Computed values

GaCaSiH (space group P3m1), lattice fixed to that of SrGaSiH | GGA-PBEsol | calculated bandgap 0.20 eV
LuBO3 (space group R-3c), lattice fixed to that of ScBO3 | GGA-PBE | calculated bandgap 5.63 eV
cubic AlP, (001)-plane biaxial strain: -1% | GW (G0W0@PBE) | calculated bandgap 2.23 eV; vs lab value: unstrained AlP (F-43m): band gap = 2.5 eV (0 K)
Mg2K2SbP (space group Imma) | HSE06 | calculated bandgap 2.26 eV
AlGa2ScN4 (space group P-4m2) | GW (G0W0@PBEsol) | calculated bandgap 3.44 eV
PtK2 (space group Fm-3m) | GGA-PBEsol | calculated bandgap 1.42 eV
Mo2IrCu (space group P4mm) | GGA-PBE | calculated bandgap 0.00 eV
LiCuO2 (space group C2/m) | GLLB-SC | calculated bandgap 1.27 eV
antifluorite Na2Te, ε_[110] = -1.6%, uniaxial | HSE06@PBE | calculated bandgap 2.82 eV
NaNCO (space group R3m) | PBE0@PBE | calculated bandgap 6.64 eV
Al4AsP3 (space group P-4m2) | PBE0 | calculated bandgap 2.84 eV
CuPt-ordered GaInP2 | HSE06@PBE | calculated bandgap 1.44 eV; vs lab value: band gap = 1.85 eV (CuPt-ordered, 298 K, ordered alloy, smallest gap observed)
3C-SiC, ε_[111] = +3%, uniaxial | r²SCAN | calculated bandgap 1.65 eV; vs lab value: unstrained SiC (F-43m): band gap = 2.3 eV
SnNi2Ti (space group Fm-3m), lattice fixed to that of ScNi2Sn | GGA-PBEsol | calculated bandgap 0.00 eV; vs lab value: unstrained SnNi2Ti (Heusler, Fm-3m): band gap = 0 eV (a metal, no gap)
MgO, (001) in-plane biaxial strain of +2.4%, no out-of-plane cell relaxation | GW (G0W0@PBE) | calculated bandgap 6.57 eV; vs lab value: unstrained MgO (Fm-3m): band gap = 7.8 eV
TaHfC (space group P3m1) | GGA-PBE | calculated bandgap 0.00 eV